First-principles data

According to Stillinger-Weber (force field), trigonal mercury zinc selenide (Hg₂ZnSe₃) [P3m1, no. 156] has a V/N of 26.2 A^3/atom.

At the PET-OMat-S+D3(BJ) (machine-learned potential) level, cubic trilithium antimonide [Fm3̄m, no. 225] (+0.8% uniaxial strain along [110]) shows a V/N of 16.1 A^3/atom. In experiments on unstrained Li3Sb (Fm-3m), the volume is 17.64 Å³/atom (diffraction).

At the SCAN level, bcc elemental lithium shows a V/N of 20.9 A^3/atom. Experimentally, it has a volume of 21.05 Å³/atom (20 K, diffraction).

According to GGA-PBEsol, β-lithium aluminide (-1% uniaxial strain along [110]) (remark: doubtful: the k-mesh, or the interpolation on it, may be too coarse) has a room-temperature resistivity of 33.6 uOhm cm. In the lab, unstrained LiAl (NaTl type, Fd-3m) shows a resistivity of 10 μΩ cm (approximate value).